β-InGaO₃ by PBEsol -> volume 12.6 Å³/atom; vs experiment: InGaO3 (P63/mmc): volume 11.42 Å³/atom (diffraction)
Cd1 S1 Se3 Te2 Zn5 (space group Cm, monoclinic) by LDA -> volume 23.8 Å³/atom
C2 Ta1 V1 (space group Pmm2, orthorhombic) by PBEsol (remark: doubtful) -> volume 10.2 Å³/atom
Si2 Ti1 V1 (space group Cmmm, orthorhombic) by PBEsol -> volume 13.4 Å³/atom
zinc-blende SiGe (space group F-43m) by PET-OMAD-S (machine-learned potential) -> volume 21.2 Å³/atom
ordered In₀.₂₅Ga₀.₇₅As₀.₂₅P₀.₂₅Sb₀.₅ (space group Cm, monoclinic) by PBEsol -> volume 26.2 Å³/atom
zinc selenate (space group P2/c, monoclinic) by CHGNet 0.3.0+D3(BJ) (machine-learned potential) -> volume 10.3 Å³/atom
Nb1 Se5 V1 (space group Pm, monoclinic) by PBE+D3(BJ) -> volume 27.0 Å³/atom
ordered Hf₀.₅Zr₀.₅C (space group P4/mmm, tetragonal) by r2SCAN -> volume 12.8 Å³/atom
MnCoNi6 (space group P4/mmm) by MEAM (force field) -> volume 11.1 Å³/atom
hexagonal diplatinum silicide by PET-OMAD-S (machine-learned potential) -> volume 14.3 Å³/atom; vs experiment: Pt2Si (I4/mmm): volume 15.49 Å³/atom (diffraction)
YTaCl8 (space group P2) by PBE+D3(BJ) -> volume 27.9 Å³/atom
Co7 Fe1 (space group P6̄m2, hexagonal) by SevenNet-l3i5 (machine-learned potential) -> volume 10.8 Å³/atom
NiAs-type aluminum arsenide (space group P6₃/mmc, hexagonal) by PBEsol -> volume 18.1 Å³/atom; vs experiment: AlAs (F-43m): volume 22.67 Å³/atom (diffraction)
Cu1 Y1 (space group Pm3̄m, cubic) by PET-MAD-S 1.6 (machine-learned potential) -> volume 20.8 Å³/atom
C5 Ta3 W2 (space group Immm, orthorhombic) by PET-MAD-S 1.6 (machine-learned potential) -> volume 10.8 Å³/atom
Ge3 La2 Ni1 Pd3 Zn3 (space group P3m1, trigonal) by PET-OMat-S (machine-learned potential) -> volume 18.4 Å³/atom
ordered Zn₀.₂₅Cd₀.₇₅Te₀.₅Se₀.₅ (space group Cmm2, orthorhombic) by r2SCAN+D3(BJ) -> volume 29.7 Å³/atom
BaCeO3 (space group Pnma) by PBEsol -> volume 16.7 Å³/atom; vs experiment: volume 16.92 Å³/atom (diffraction)
monoclinic GaAlO3 (space group C2/m) by PBEsol -> volume 9.9 Å³/atom
SeS5 (space group C2) by optB88-vdW -> volume 24.5 Å³/atom
Cu3TeS3Cl (space group R3m) by AM05 -> volume 19.8 Å³/atom; vs experiment: volume 20.34 Å³/atom (293 K, diffraction)
MgCdZn2O4 (space group P3m1) by PBE -> volume 13.3 Å³/atom
ordered In₀.₈Ga₀.₂Sb (space group Imm2, orthorhombic) by r2SCAN -> volume 33.9 Å³/atom
Bi2 Co1 Mn1 Sb2 (space group Pm, monoclinic) by SevenNet-l3i5 (machine-learned potential) -> volume 23.3 Å³/atom
rock-salt scandium mononitride (space group Fm3̄m, cubic) by r2SCAN -> volume 11.5 Å³/atom; vs experiment: volume 10.94 Å³/atom (diffraction)
ordered HgSe₀.₂₅Te₀.₇₅ (space group Pmm2, orthorhombic) by PBEsol -> volume 33.1 Å³/atom
Ga4SbAs3 (space group P-43m) by PBE -> volume 25.3 Å³/atom
ordered In₁.₅Ga₀.₅SbN (space group Pm, monoclinic) by PBEsol -> volume 22.2 Å³/atom
ordered Al₀.₁₂₅In₀.₆₂₅Ga₀.₂₅Te₀.₃₇₅Se₀.₆₂₅ (space group Pm, monoclinic) by LDA -> volume 28.9 Å³/atom
ordered Hf₀.₂₅Zr₀.₇₅ (space group P6̄m2, hexagonal) by SevenNet-0 (machine-learned potential) -> volume 23.2 Å³/atom
ordered VTa₀.₅Nb₀.₅O₄ (space group Imm2, orthorhombic) by PET-OMat-S (machine-learned potential) -> volume 11.6 Å³/atom